Calculated properties

[r2SCAN+rVV10] TlIn₂F₇ (Cmmm): density = 6.24 g/cm^3, E_compound − E_competing phases = -4 meV per atom, cohesive energy (E_coh) = 4.08 eV per atom
[r2SCAN+rVV10] CsMgSiTe₃ (Pbcn): elastic shear modulus = 10 GPa, elastic modulus (E) = 25 GPa
[RPBE] Tc₃Ge₂As (P2₁2₁2₁): H adsorption energy (RPBE) = -0.27 eV
[r2SCAN+rVV10] K₂SbAsF₁₀ (P1): elastic shear modulus = 9 GPa, elastic modulus (E) = 24 GPa
[r²SCAN] Sc₃Zr₃Ni₂ (Amm2): density = 5.38 g/cm^3, E_compound − E_competing phases = 58 meV per atom, cohesive energy (E_coh) = 5.02 eV per atom, density of states at the Fermi level = 0.64 per eV per atom
[r²SCAN] PbGaF₅ (P2₁2₁2₁): computed band gap = 5.77 eV
[r²SCAN] Pm₂Zr₂O₇ pyrochlore: E_form = -3.78 eV per atom
[r2SCAN+rVV10] B₄ON₃F (Pnma): incompressibility = 65 GPa
[an estimate of Ce³⁺'s light (r2SCAN+U ΔSCF and a learned potential's force constants)] Ba2Ca3Si2N6 (C2/c): estimated Stokes shift of the Ce³⁺ emission = 0.62 eV, estimated spectral width of each of the two luminescence bands of trivalent cerium at 300 K = 327 meV
[GGA-PBEsol] Mo₂Au₂CO₂ (R3̄m): magnetic moment = 0.00 Bohr magnetons per atom
[r²SCAN] Gd₃GaO₆ (Cmc2₁): atomic volume = 13.9 Å³/atom; vs expt.: volume 13.89 Å³/atom (diffraction)
[r²SCAN] La₂O₂Te (I4/mmm): incompressibility = 72 GPa
[HSE] M'-YTaO4 (P2/c): atomic volume = 12.3 Å³/atom; vs expt.: volume 12.21 Å³/atom (diffraction)
[GGA-PBEsol] ScHfOs₂ (Fm3̄m): elastic shear modulus = 103 GPa, elastic modulus (E) = 266 GPa
[r2SCAN+rVV10] AuGaTe₂ (I4̄2d), H interstitial (remark: in a cell of 8 atoms): ΔV_rel(H_i) = 2.2 Å3
[r²SCAN] Rh₂Ge₃Te₃ (R3̄): incompressibility = 96 GPa
[r²SCAN] Ba₄Rh₆O₁₉ (I23) (remark: the magnetic order is undecided): magnetic moment = 0.41 Bohr magnetons per atom
[r2SCAN+rVV10] Cu₂MgGeTe₄ (I4̄2m): atomic volume = 28.0 Å³/atom
[r²SCAN] La₃B₃N (R3m): atomic volume = 19.3 Å³/atom
[r²SCAN] Ba₂Ru₃O₁₀ (C2/m): elastic shear modulus = 54 GPa, elastic modulus (E) = 139 GPa
[r²SCAN] In₈ZrRu(BO₃)₁₀ (P1): E_compound − E_competing phases = 44 meV per atom
[r2SCAN+U] CuCoAl₂O₆ (R3): maximum atomic magnetic moment μ_max = 1.00 μ_B, saturation magnetization = 0.00 T, energy gain of the FM state over the most stable alternative spin configuration = -2 meV per magnetic atom
[r²SCAN] HfZr₂Ni₂ (C2/m), (201̄) face, treated as non-magnetic: γ_surf = 1.88 J/m²
[r²SCAN] Ni₁₂Zn₃GaN₃ (R3̄m): density = 8.44 g/cm^3, E_compound − E_competing phases = 22 meV per atom, cohesive energy (E_coh) = 4.25 eV per atom, density of states at the Fermi level = 0.59 per eV per atom
[derived from HSE06, and from the study of self-trapping (r2SCAN+rVV10, with the carrier's self-interaction removed), with any spin-orbit correction] Ba₂SiSe₄ (Pnma): computed bandgap with any SOC correction, minus the depth of the hole polaron level = 1.68 eV
[r²SCAN] Pt19Ag6Au5B4 (Cm): elastic shear modulus = 37 GPa, elastic modulus (E) = 104 GPa
[r²SCAN] ordered CaHf₀.₅Ti₀.₅O₃ (R3): atomic volume = 12.8 Å³/atom
[r²SCAN] Ti₁₆Ni₄₈C (P3m1), treated as non-magnetic: atomic volume = 11.3 Å³/atom
[r2SCAN+rVV10] NaCr4Ru(CO)20(C2HNF2)3(CN)F2 (P1): elastic shear modulus = 5 GPa, elastic modulus (E) = 14 GPa
[r²SCAN] anatase-type ZrO₂ (I4₁/amd): density = 4.75 g/cm^3, cohesive energy (E_coh) = 7.48 eV per atom; vs expt.: ZrO2 (baddeleyite, P21/c): density 5.82 g/cm³ (mineral); ZrO2 (monoclinic, P21/c): cohesive energy 7.63 eV per atom (atomization enthalpy at 298 K, thermochemical cycle)
[r²SCAN] BiScO3 (C2/c), (111) surface: γ_surf = 0.76 J/m²
[B3LYP] Au₁₇GaAl₁₈S₃₆ (P6̄m2): density = 5.70 g/cm^3